With HSE12s, we obtain for Ba2FeTaO6 [P4/mmm, no. 123] (remark: not the ground state) a net spin moment of 0.5 Bohr magnetons per atom.

With LDA, we obtain for face-centered cubic Au (+2.4% strain along [110], no Poisson relaxation) a theoretical energy band gap of 0.0 eV. In experiments on unstrained Au (Fm-3m), the band gap is 0 eV (a metal, no gap).

With GLLB-SC, we obtain for Au2ZnSiSe4 [Pmn21, no. 31] a theoretical energy band gap of 1.8 eV.

Calculations on GaAl3P2Sb2 [Amm2] (-2% uniaxial strain along [001]) with HSE yield a V/N of 24 Å³ per atom.

With r²SCAN, we obtain for Ta2Co [I4/mcm, no. 140] (-3% strain applied along the [110] axis) a strain energy of 7.700 meV atom⁻¹ and a σ (uniaxial, tension positive) of -4.945 GPa.

Calculations on Sr3ZrTi2O9 [P-3m1, no. 164] (same cell size and shape as Ba3ZrTi2O9) with GGA-PBEsol yield a theoretical Eg^dir of 2.262 eV.

Calculations on Pb3Nb2TiO9 [P-3m1, no. 164] with r²SCAN yield a stiffness matrix element C33 of 249.6 GPa, a stiffness matrix element C44 of 83.34 GPa, a Poisson's ratio from the Hill-averaged bulk and shear moduli of 0.350, a longitudinal wave velocity of the polycrystalline aggregate of 5.645 km/s, an aggregate shear-wave velocity VS of 2.708 km/s and a Debye temperature ΘD from the average sound velocity of 385.7 K.

Calculations on Y3RuSn3Ge2 [P-62m, no. 189] with r²SCAN+SOC yield a formation enthalpy of -0.7 eV/atom.

Calculations on BaCoO2H [P4/mmm, no. 123] with r²SCAN (remark: doubtful) yield a V/N of 12 Å³ per atom.

With HSE, we obtain for Ge2Bi2S2Te3 [R3m, no. 160] (+0.8% equibiaxial strain in (0001)) a theoretical Eg^dir of 0.977 eV.

Calculations on HfZr2NbTe8 [P2/m, no. 10] with optB88-vdW yield a DOS within ~0.4 eV of EF of 0.477 states/eV per atom.

With r²SCAN, we obtain for Ga2AlAs3 [I-4m2] (-1.2% biaxial strain in the (001) plane) a theoretical Eg^dir of 1.438 eV.

With GGA-PBEsol, we obtain for Sn3Zn2SeTe4 [R3m, no. 160] (same cell size and shape as Pb3Zn2SeTe4) a DOS within ~0.2 eV of EF of 0.147 states/eV per atom.

With MACE-MPA-0 (machine-learned potential), we obtain for CaZn5O6 [P3m1, no. 156] a V/N of 13 Å³ per atom.

Calculations on MnPtO4 [C2/m, no. 12] with r²SCAN+D3(BJ) yield a net spin moment of 0.5 Bohr magnetons per atom.

With GGA-PBEsol, we obtain for Ba2ScBiSn2O9 [Cmmm, no. 65] a median of the energy distribution of optical transitions of 6.311 eV.